Calculated properties

PBE+D3(BJ) predicts that TiReS4 [#164] has a density of 5.652 g/cm³, a mean distance to the nearest neighbour of 2.401 Å, a lattice constant a of 3.261 Å, a lattice constant c of 23.11 Å and a mean distance from the Ti site to its 6 nearest neighbours of 2.414 Å.
PBEsol predicts that half-Heusler MnNiSb [#216] has a density of 7.930 g/cm³, a mean distance to the nearest neighbour of 2.520 Å, a lattice constant a of 5.820 Å and a mean distance from the Ni site to its 8 nearest neighbours of 2.520 Å. When it is measured, the density is 7530 kg/m³ (C1_b half-Heusler) and a = 5.913 Å (diffraction).
PBE gives cubic perovskite lead metastannate a density of 8.838 g/cm³, a mean distance to the nearest neighbour of 2.234 Å, a lattice constant a of 4.126 Å and a mean distance from the Sn site to its 6 nearest neighbours of 2.063 Å. In the lab, PbSnO3 (phase not stated) shows a density of 8.1 g/cm³.
PBE predicts that B2Al4AsPSb4 [#156] has a density of 4.242 g/cm³, a mean distance to the nearest neighbour of 2.377 Å, a lattice constant a of 4.029 Å, a lattice constant c of 20.12 Å and a mean distance from the B site to its 4 nearest neighbours of 2.377 Å.
PBEsol gives RuMnPtNi [#47] a density of 13.45 g/cm³, a mean distance to the nearest neighbour of 2.579 Å, a lattice constant a of 3.559 Å, a lattice constant b of 3.734 Å, a lattice constant c of 3.808 Å and a mean distance from the Mn site to its 12 nearest neighbours of 2.617 Å.
PBEsol predicts that PbGe3 [P-6m2] has a density of 6.540 g/cm³, a mean distance to the nearest neighbour of 2.517 Å, a lattice constant a of 4.224 Å, a lattice constant c of 13.97 Å and a mean distance from the Pb site to its 4 nearest neighbours of 2.733 Å.
PBE predicts that GeBiInTe4 [#119] has a density of 6.576 g/cm³, a mean distance to the nearest neighbour of 3.032 Å, a lattice constant a of 6.172 Å, a lattice constant c of 12.02 Å and a mean distance from the In site to its 6 nearest neighbours of 3.070 Å.
PBEsol predicts that MgPb3Zn2Te6 [P3m1] has a density of 5.891 g/cm³, a mean distance to the nearest neighbour of 2.833 Å, a lattice constant a of 4.426 Å, a lattice constant c of 25.63 Å and a mean distance from the Pb site to its 4 nearest neighbours of 3.106 Å.
rVV10 gives litharge (lead(II) oxide) a density of 9.634 g/cm³, a mean distance to the nearest neighbour of 2.274 Å, a lattice constant a of 3.564 Å, a lattice constant c of 6.059 Å and a mean distance from the Pb site to its 4 nearest neighbours of 2.499 Å. As measured, it has a density of 9.355 g/cm³ (tetragonal) and a = 3.99, c = 5.02 Å (red, B10 type).
PBEsol predicts that InSn [P63/mmc] has a density of 6.849 g/cm³, a mean distance to the nearest neighbour of 3.059 Å, a lattice constant a of 4.502 Å, a lattice constant c of 6.451 Å and a mean distance from the In site to its 8 nearest neighbours of 3.101 Å.
PBEsol predicts that SbBPAs [#160] has a density of 4.866 g/cm³, a mean distance to the nearest neighbour of 2.137 Å, a lattice constant a of 3.516 Å, a lattice constant c of 22.80 Å and a mean distance from the Sb site to its 4 nearest neighbours of 2.779 Å.
PBEsol gives ordered Ge0.875Sn0.125 [#156] a density of 5.354 g/cm³, a mean distance to the nearest neighbour of 2.480 Å, a lattice constant a of 4.088 Å, a lattice constant c of 13.44 Å and a mean distance from the Sn site to its 4 nearest neighbours of 2.588 Å.
PBEsol predicts that GaY2N3 [#156] has a density of 5.120 g/cm³, a mean distance to the nearest neighbour of 2.104 Å, a lattice constant a of 3.607 Å, a lattice constant c of 16.67 Å and a mean distance from the Y site to its 4 nearest neighbours of 2.219 Å.
PBEsol gives Fe4N (tetrairon nitride) [#221] (-0.5% uniaxial strain along [001]) a density of 7.799 g/cm³ and a mean transverse strain of 0.155 %. In the lab, unstrained Fe4N (E2_1 cubic, Pm-3m) shows a density of 7212 kg/m³, or 7.212 g/cm³.
PBEsol predicts that SnHf3Se8 [#81] has a density of 5.777 g/cm³, a mean distance to the nearest neighbour of 2.511 Å, a lattice constant a of 5.904 Å, a lattice constant c of 10.60 Å and a mean distance from the Hf site to its 4 nearest neighbours of 2.507 Å.
PBEsol gives LaCoSb3 [C2/m] a density of 7.704 g/cm³, a mean distance to the nearest neighbour of 2.570 Å, a lattice constant a of 9.978 Å, a lattice constant b of 5.586 Å, a lattice constant c of 9.362 Å and a β of the conventional cell of 111.5 °.
PBEsol predicts that NbSiC2 [#156] has a density of 4.950 g/cm³, a mean distance to the nearest neighbour of 1.952 Å, a lattice constant a of 3.195 Å, a lattice constant c of 5.503 Å and a mean distance from the Nb site to its 4 nearest neighbours of 2.075 Å.
PBE gives LiGaIr4O8 [F-43m] a density of 9.852 g/cm³, a mean distance to the nearest neighbour of 2.032 Å, a lattice constant a of 8.691 Å and a mean distance from the Ga site to its 4 nearest neighbours of 1.997 Å.
PBEsol predicts that TaNb3P4 [Pmmm] has a density of 7.657 g/cm³, a mean distance to the nearest neighbour of 2.493 Å, a lattice constant a of 3.533 Å, a lattice constant b of 5.029 Å, a lattice constant c of 7.122 Å and a mean distance from the P site to its 6 nearest neighbours of 2.511 Å.
r²SCAN predicts that CaMnO3 [Pnma] (spins alternating (001) planes) has a density of 4.606 g/cm³ and a mean distance to the nearest neighbour of 1.980 Å.
PBE gives Ca2NH (calcium nitride hydride) [#164] a density of 2.399 g/cm³, a mean distance to the nearest neighbour of 2.477 Å, a lattice constant a of 3.511 Å, a lattice constant c of 6.171 Å and a mean distance from the H site to its 6 nearest neighbours of 2.713 Å.
PBE+D3(BJ) predicts that ReSSe [#164] has a density of 9.157 g/cm³, a mean distance to the nearest neighbour of 2.434 Å, a lattice constant a of 3.159 Å, a lattice constant c of 12.48 Å and a mean distance from the Re site to its 6 nearest neighbours of 2.471 Å.
PBE+D3(BJ) gives PtSe2 [P63/mmc] a density of 9.667 g/cm³, a mean distance to the nearest neighbour of 2.562 Å, a lattice constant a of 3.569 Å, a lattice constant c of 10.99 Å and a shortest distance from Pt to another atom of 2.562 Å. In experiments on PtSe2 (P-3m1), the density is 9.53 g/cm³.
PBE predicts that c-hafnium oxide has a density of 10.57 g/cm³, a mean distance to the nearest neighbour of 2.206 Å, a lattice constant a of 5.096 Å and a mean distance from the Hf site to its 8 nearest neighbours of 2.206 Å. Measurements on HfO2 (Fm-3m) find a density of 10.43 g/cm³ (cubic) and a = 5.115 Å (fluorite).
PBEsol predicts that Ag2CoSn [#216] has a density of 10.19 g/cm³, a mean distance to the nearest neighbour of 2.751 Å, a lattice constant a of 6.354 Å and a mean distance from the Co site to its 8 nearest neighbours of 2.751 Å.
PBEsol gives KScHf2O6 [#121] a density of 7.166 g/cm³, a mean distance to the nearest neighbour of 2.141 Å, a lattice constant a of 5.507 Å, a lattice constant c of 8.205 Å and a mean distance from the Hf site to its 6 nearest neighbours of 2.070 Å.
r²SCAN predicts that CuSbS2 (copper antimony disulfide) [#160] has a density of 4.749 g/cm³, a mean distance to the nearest neighbour of 2.360 Å, a lattice constant a of 3.717 Å, a lattice constant c of 21.87 Å and a mean distance from the S site to its first shell of neighbours of 2.233 Å. Experimentally, CuSbS2 (chalcostibite, Pnma) has a density of 4.95 g/cm³ (natural mineral).
PBEsol gives ordered Sc0.25Ga0.25Al0.5N [#6] a density of 4.024 g/cm³, a mean distance to the nearest neighbour of 1.919 Å, a lattice constant a of 5.142 Å, a lattice constant b of 3.220 Å, a lattice constant c of 5.600 Å and a β of the conventional cell of 90.19 °.
PBE predicts that AlBP2 [#160] has a density of 2.569 g/cm³, a mean distance to the nearest neighbour of 2.105 Å, a lattice constant a of 3.538 Å, a lattice constant c of 35.69 Å and a mean distance from the Al site to its 4 nearest neighbours of 2.296 Å.
PBEsol gives Ba3MgSi8 [#65] a density of 3.909 g/cm³, a mean distance to the nearest neighbour of 2.658 Å, a lattice constant a of 8.439 Å, a lattice constant b of 9.818 Å, a lattice constant c of 6.779 Å and a mean distance from the Mg site to its 12 nearest neighbours of 3.361 Å.
PBEsol gives SnSiO4 [P21/c] a density of 5.923 g/cm³, a mean distance to the nearest neighbour of 1.822 Å, a lattice constant a of 5.278 Å, a lattice constant b of 4.551 Å, a lattice constant c of 5.288 Å and a β of the conventional cell of 111.5 °.
PBEsol predicts that GeCO4 [#3] has a density of 4.054 g/cm³, a mean distance to the nearest neighbour of 1.482 Å, a lattice constant a of 5.057 Å, a lattice constant b of 4.377 Å, a lattice constant c of 8.253 Å and a β of the conventional cell of 91.43 °.